Formula; Symmetry; System; Theory; Remark; Result; lab value
CN₂Zr₃; P6̄m2; Si dopant on a C site, 1 in 6; DFT-PBEsol; -; substitution energy 2.8 eV; -
rock salt CrN(001) slab; -; 6.1 Å film; DFT-r2SCAN; not the ground state; "density of states within about 0.2 eV of the Fermi level 0.726 states/eV per atom; spin polarisation near the Fermi level 97.21 %; largest spin moment on one atom 3.088 μB"; -
Al₂Cu₂Hg₄Se₇Te; Pm; -; PET-OMat-S (machine-learned potential); -; bulk modulus 48 GPa; -
CIn₂La₆O; Fm3̄m; Sc dopant on an In site, 1 in 8; DFT-r2SCAN; -; density of states within about 0.4 eV of the Fermi level 0.660 states/eV per atom; -
Mg₅Ni; P6̄2m; -; DFT-r2SCAN; -; density of states within about 0.4 eV of the Fermi level 0.424 states/eV per atom; -
Al₃Mn₄; -; (001) thin film, about 10 Å thick ({100} on the underlying cubic axes), with In for the outermost Al; TASK; -; computed band gap 0.0 eV; -
As₃GaIn₅P₃; Pm; neutral interstitial Ga, 24-atom cell, from the pure elements; DFT-HSE06; doubtful: it includes the strain energy of another functional's geometry; defect formation energy 2.8 eV; -
CoPt₃; Pm3̄m; Ga dopant on a Pt site, 16.7% Ga; DFT-PBEsol; -; "lattice constant a 3.812 Å; mean distance from the doped site to its 12 nearest neighbours 2.696 Å; change in volume per atom -1.545 %"; -
PRuS; P2₁/c; -; MVS; -; computed band gap 0.7 eV; -
Ge₃MgSr; Cmcm; -; DFT-HSE06; -; computed band gap 0.0 eV; -
C₇Ta₆Ti; R3̄m; Mo dopant on a Ta site (site 3 of 3), 16.7% Mo; DFT-r2SCAN; -; density of states within about 0.4 eV of the Fermi level 0.341 states/eV per atom; -
F₆MgMo; C2/m; free-standing 2D crystal, 2 layers; CHGNet 0.3.0+D3(BJ) (machine-learned potential); -; cleavage energy 0.2 J/m²; -
Cl₆KLaNa₂; R3; -; PBE0; -; "computed widest gap near the Fermi level 7.538 eV; computed gap between filled and empty levels 7.538 eV"; -
Ga₅Rh₂; P1̄; neutral Rh antisite on the Ga site (12-fold site), 28-atom cell; HISS; -; density of states within about 0.4 eV of the Fermi level 0.189 states/eV per atom; -
Rh₃Sn; Pm3̄m; -; DFT-PBEsol; without LO-TO splitting; top optical phonon 221 cm⁻¹; -
CdPb₂S₆Sn₃; P1̄; In dopant on a Cd site, 1 in 4; SOGGA; doubtful: it includes the strain energy of another functional's geometry; substitution energy 0.1 eV; -
BiMoTi₂; P4/mmm; neutral Ti antisite on the Mo site, 32-atom cell; TM; -; density of states within about 0.4 eV of the Fermi level 0.765 states/eV per atom; -
O₅VY₂; C2/c; N dopant on an O site (site 2 of 5), 1 in 20; DFT-PBEsol; -; substitution energy 2.3 eV; -
BiClO₂Sr(010) slab; P2₁/m; 8.4 Å film; TM; -; computed band gap 3.4 eV; bulk BiClO2Sr (Cmcm): band gap 3.5 eV (powder)
C₂FeY₂; C2/m; -; HSE12s; -; net moment 0.4 μB per atom; -
HfZrTaSe6; R3; sheet, 1 layer; PET-OMat-S (machine-learned potential); doubtful: it includes the strain energy of another functional's geometry; energy of formation -1.1 eV per atom; -
BaEu₂NiO₅; Immm; Rb dopant on a Ba site, 1 in 4; DFT-PBEsol; -; "lattice constant a 3.803 Å; lattice constant b 5.795 Å; lattice constant c 11.09 Å; mean distance from the doped site to its 10 nearest neighbours 2.944 Å; change in volume per atom -0.313 %"; -
Ir₄Pb₃Sn; Imm2; -; MACE-MPA-0 (machine-learned potential); -; bulk modulus 144 GPa; -
BPtRh₂Y; P2/m; Hf dopant on an Y site, 1 in 6; DFT (LDA); doubtful: it includes the strain energy of another functional's geometry; substitution energy 0.7 eV; -
Sr2NbO4; I4/mmm; (100) surface, 4.0 Å film; HSEsol; -; computed band gap 0.0 eV; -
tetragonal AgInSe₂(110) slab; -; 8.6 Å film; DFT-r2SCAN; -; computed band gap 1.4 eV; bulk AgInSe2 (chalcopyrite, I-42d): band gap 1.24 eV
ZrCu2Sn; P63/mmc; Hf substituting for Zr, 1 in 8; DFT-HSE06; -; substitution energy 0.4 eV; -
Au₃CaZn₃(0001) slab; P6₃/m; 10.5 Å film; HSEsol; doubtful: it includes the strain energy of another functional's geometry; surface energy 0.9 J/m²; -
Ba₂SiSnZn₂; P6̄m2; Sr dopant on a Ba site, 1 in 8; DFT-HSE06; -; density of states within about 0.4 eV of the Fermi level 0.251 states/eV per atom; -
CuLa₄O₇; C2/m; -; DFT-r2SCAN; -; density of states within about 0.4 eV of the Fermi level 0.060 states/eV per atom; -
InAl7PAs7; Cm; -; DD-r2SCANH+SOC; -; "computed widest gap near the Fermi level 2.163 eV; computed gap between filled and empty levels 2.163 eV"; -
In₂MnS₆Zr₂; C2/m; -; DFT-PBEsol; not the ground state; lowest optical phonon at the zone centre (negative if imaginary) 45.52 cm⁻¹; -